| Crystal | Space group | System | observed | Theory | Remark | Result |
|---|---|---|---|---|---|---|
| GaInIr2 | P4/mmm | - | - | LDA | without LO-TO splitting | top zone-centre optical mode 228 1/cm |
| Ge4I3Br5 | Cm | - | - | HSE06 | doubtful: it includes the strain energy of another functional's geometry | mixing energy relative to GeI2 and GeBr2 in the P-3m1 structure -1.575 meV/atom |
| Rh5Ti | Cmmm | at 10 GPa | - | PET-MAD-S 1.6 (machine-learned potential) | - | lowest optical phonon frequency at Γ (imaginary shown as negative) 145.2 1/cm |
| Sc2Sn | P63/mmc | - | - | PBEsol | without LO-TO splitting | top zone-centre optical mode 242 1/cm |
| 4H-ZnS | P63mc | +1% uniaxial strain along [11-20] | unstrained ZnS (4-layer polytype, P63mc): volume 19.81 Å³/atom (diffraction) | PET-MAD-S 1.6 (machine-learned potential) | - | cell volume per atom 19.7 A^3/atom |
| Sr2ZrMnO6 | Fm-3m | - | - | vdW-DF | not the ground state | maximum site-projected spin moment 2.648 μB |
| GaZn2Eu3 | P4/mmm | - | - | r2SCAN | - | electronic DOS in a window of about ±0.4 eV centered on the Fermi energy 2.135 states/eV per atom; spin polarization ratio near the Fermi energy 72.83 %; maximum phonon frequency at Γ (simulation cell) 125.0 1/cm; maximum site-projected spin moment 6.913 μB |
| Ga2SeTe2 | R-3m | - | Ga2SeTe2 (defect zincblende, periodic 2D vacancy structures, F-43m): bulk modulus 45 GPa (powder, 300 K, high-pressure X-ray diffraction in diamond anvil cell) | r2SCAN+rVV10 | doubtful: it relaxed to a cell whose proportions differ from the given one's by over 8% | compression modulus 34 GPa |
| Mo3In | P4/mmm | - | - | LDA | - | cell volume per atom 16.5 A^3/atom |
| SnHf2SiO8 | Cmm2 | - | - | BEEF-vdW | - | θ_D from elastic constants 561.4 K |
| GaPdZr | P-6m2 | - | - | PET-OMat-S (machine-learned potential) | without LO-TO splitting | top zone-centre optical mode 214 1/cm |
| PdPtSn2S8 | P-1 | - | - | HSE06+D3(BJ) | - | directional harmonic mean hole mass ⟨1/m_h*⟩⁻¹ 0.509 mₑ; arithmetic mean of the Voigt and Reuss shear moduli 34.18 GPa; Young's modulus (Voigt–Reuss–Hill average) 84.60 GPa; maximum phonon frequency at Γ (simulation cell) 360.9 1/cm; mixing energy relative to PdSnS4 and PtSnS4 in the C2/m structure 0.356 meV/atom; ν_VRH 0.238 |